First-principles data

formula; space group; system; functional; remark; result; experiment
triclinic Ga₂Al₄CrV₄SiO₂₄; P1; -; HSE06; -; calculated band gap 2.77 eV; -
monoclinic LiRh₅In₄; C2/m; -; r2SCAN; -; magnetic moment 0.00 μB per atom; -
monoclinic Zr₄CuAl₇; P2/m; -; r2SCAN; -; "density 4.96 g/cm³; energy above competing phases -13 meV/atom; cohesive energy 4.92 eV/atom; states at Fermi level 0.43 per eV per atom"; -
orthorhombic Tc₂NiRu; Cmcm; -; r2SCAN; -; bulk modulus 313 GPa; -
tetragonal Al₄Si; I4/m; -; r2SCAN; -; volume 15.4 Å³ per atom; -
orthorhombic CsZr₆Nb₆Ge₁₂Sb₈Te₄; Fmmm; -; r²SCAN+rVV10; -; formation energy -0.61 eV per atom; -
triclinic Al₂O₂(TeO₃); P1̄; -; HSE06; -; calculated band gap 4.09 eV; -
ZrMnGe; I4/mmm; -; r2SCAN; -; magnetic moment 0.00 μB per atom; -
rhombohedral Sc₃SbS₆; R3̄; -; r²SCAN+rVV10; -; "density 3.38 g/cm³; energy above competing phases 66 meV/atom; cohesive energy 5.05 eV/atom"; -
trigonal gallium monoarsenide; P31m; -; r²SCAN+rVV10; -; volume 23.1 Å³ per atom; GaAs (F-43m): volume 22.59 Å³/atom (diffraction)
hexagonal CoRuP₂; P6₃/mmc; (112̄3) slab, no spin; r2SCAN; -; surface energy 1.12 J/m²; -
Ag3F4; R-3m; (11-23) surface; r²SCAN+rVV10; perhaps lowered by a distortion; surface energy 0.56 J/m²; -
hexagonal Ca₂Y₃Ge₃; P6₃/mcm; (112̄2) slab; r2SCAN; -; surface energy 0.97 J/m²; -
monoclinic FeCo₃B₄; Pm; -; r2SCAN; -; volume 7.7 Å³ per atom; -
orthorhombic ScHfCo₆B₄; Pmmm; (100) slab; r2SCAN; -; surface energy 2.64 J/m²; -
rhombohedral KNbSe₂; R3m; (011̄2) slab; r²SCAN+rVV10; perhaps lowered by a distortion; surface energy 0.53 J/m²; -
trigonal Gd₂IrO₆; P321; -; r2SCAN; -; "largest atomic moment 6.86 μB; magnetisation 0.00 T; lead of parallel spins over the best other order -15 meV per magnetic atom"; -
kotoite-type trimagnesium diborate; -; -; r²SCAN+U, scaled to measurement; -; energy of Mn²⁺'s emission from r2SCAN+U 1.78 eV; -
orthorhombic Ti₂MnAl; Pmma; (100) slab, no spin; r2SCAN; -; work function 4.25 eV; -
triclinic Ag₂BiCuAl₄O₁₂; P1̄; -; r2SCAN; -; "shear modulus 118 GPa; Young's modulus 299 GPa"; -
K2PdS; Cmcm; -; HSE06; -; magnetic moment 0.00 μB per atom; -
rhombohedral NaHfTi₂N₄; R3m; -; r2SCAN; -; magnetic moment 0.00 μB per atom; -
Rb2CaF4; I4/mmm; -; r2SCAN; -; formation energy -3.47 eV per atom; -
cubic NiCuZn₂; Fm3̄m; -; r2SCAN; -; magnetic moment 0.00 μB per atom; -
LaTh2Ni; Pnma; -; r²SCAN+rVV10; -; "shear modulus 20 GPa; Young's modulus 53 GPa"; -
tetragonal Ba₂Sc₄Pt₃Sb₄S₂; P4̄m2; -; r2SCAN; -; volume 25.0 Å³ per atom; -
monoclinic Sc₆SiSe₅; C2/m; -; r2SCAN; -; "density 4.67 g/cm³; energy above competing phases -7 meV/atom; cohesive energy 5.16 eV/atom; states at Fermi level 0.50 per eV per atom"; -
monoclinic Na₂HgGeO₄; C2/c; -; a fit to the RPA's screening (on r²SCAN's bands); -; inverse range of the screening 1.27 Å⁻¹; -
orthorhombic InGaF₄; Pnma; neutral V_In; r2SCAN; -; change of the net moment by a vacancy 0.00 μB; -
AgPd7O12; P2/m; -; r2SCAN; -; "density 7.62 g/cm³; energy above competing phases -2 meV/atom; cohesive energy 3.78 eV/atom; states at Fermi level 0.26 per eV per atom"; -
triclinic Mg₂Hf₅O₁₂; P1; -; r2SCAN; -; magnetic moment 0.00 μB per atom; -
HfNiPd2; P63/mmc; -; r2SCAN; -; bulk modulus 196 GPa; -